compound; symmetry; system; observed; theory; remark; ionisation energy [eV]
Sr₂Mg(BO₃)₂; C2/m; (001) surface, top layer Sr, then 2 O, from the bulk band edges; -; HSE06; -; 5.14
calcium iron fluoride CaFeF₅; P2₁/c; (001) surface, top layer a half layer of F, then F, Fe, F, F, F, 2 Ca, F, F, F, Fe, F, 2 F and F, from the bulk band edges; -; HSE06; -; 9.52
wurtz-kesterite Li₂CoSnS₄; -; (011) surface, top layer Li₀.₅S (out of LiS), then CoS, from the bulk band edges; -; r2SCAN; -; 5.88
mercury cadmium oxide HgCd₂O₃; R3̄m; (101̄1) surface, top layer a half layer of O, then Cd, from the bulk band edges; -; r2SCAN; -; 5.65
magnesium molybdenum sulfide MgMo₃S₄; P1̄; (010) surface, top layer S, then S and Mg, from the bulk band edges; -; HSE06; -; 5.18
dolerophanite (Cu₂O(SO₄)); -; (001) surface, top layer O, then S, from the bulk band edges; -; r2SCAN; -; 8.30
Cs2PaF7; C2/c; (001) surface, ending in F over F and Cs, from the bulk band edges; -; r2SCAN; -; 8.23
Sr₂CuGaO₃S; P4/nmm; (100) surface, top layer Sr₂CuGaO₃S, then Sr₂CuGaO₃S, from the bulk band edges; -; r2SCAN; -; 3.44
monoclinic ZnSiO₃ pyroxene; -; (010) surface, top layer Zn (out of ZnO₂), then 2 O (out of ZnO₂) and Zn, from the bulk band edges; -; r2SCAN; -; 7.49
barium lanthanum tantalum oxide Ba₂LaTaO₆; C2/m; (111) surface, top layer O, then O and O, from the bulk band edges; -; r2SCAN; -; 5.62
hexagonal perovskite Ba₃MgRu₂O₉; -; (101̄0) surface, top layer a half layer of Ba₂Mg₂, then O, from the bulk band edges; -; HSE06; -; 4.64
gallium telluride Ga₂Te₅; I4/m; (100) surface, top layer Te, then Te and Ga₂Te, from the bulk band edges; -; HSE06; -; 5.92
sodium neodymium osmium oxide NaNd₂OsO₆; P2₁/c; (010) surface, top layer O, then O and Nd, from the bulk band edges; -; HSE06; 4f levels left out; 5.82
yttrium gallium fluoride YGaF₆; Fm3̄m; (100) surface, top layer F, then YGaF₄, from the bulk band edges; -; r2SCAN; -; 11.51
strontium gold fluoride SrAu₂F₁₂; P4̄m2; (001) surface, top layer F, then AuF₄, from the bulk band edges; -; HSE06; -; 11.42
strontium nickel oxide SrNiO₃; P6₃mc; (213̄0) surface, top layer O, then O, Sr and O, from the bulk band edges; -; HSE06; -; 6.90
BaSrSn intermetallic; Pnma; (100) surface, top layer Ba, then Sr, from the bulk band edges; -; r2SCAN; -; 1.97
calcium molybdenum oxide Ca₃MoO₆; R3̄; (011̄2) surface, top layer CaO₂, then Ca, from the bulk band edges; -; r2SCAN; -; 4.89
silver zirconium fluoride Ag₂ZrF₆; P4₂/mnm; (101) surface, top layer AgF, then F, from the bulk band edges; -; HSE06; -; 7.58
Ba2Sr2Bi2O; I4/mmm; (100) surface, ending in Ba2Sr2Bi2O over Ba2Sr2Bi2O, from the bulk band edges; -; r²SCAN+rVV10; -; 3.28
Ho₂Cu(SO₄)₂(TeO₃)₂; P1̄; (010) surface, top layer O, then O and Te, from the bulk band edges; -; r2SCAN; 4f levels left out; 6.86
potassium calcium bromide KCaBr₃; Pnma; (010) surface, top layer KBr, then Br, from the bulk band edges; -; r²SCAN+rVV10; -; 6.56
rutile (TiO₂); -; (101) surface, top layer O, then Ti, from the bulk band edges; TiO2 (P42/mnm): ionisation energy = 7.67 eV (single crystal, (110) face, UPS work function plus XPS valence-band edge); HSE06; -; 7.67
SrGe₂O₅; P1̄; (110) surface, top layer 2 O, then O, from the bulk band edges; -; r2SCAN; -; 6.92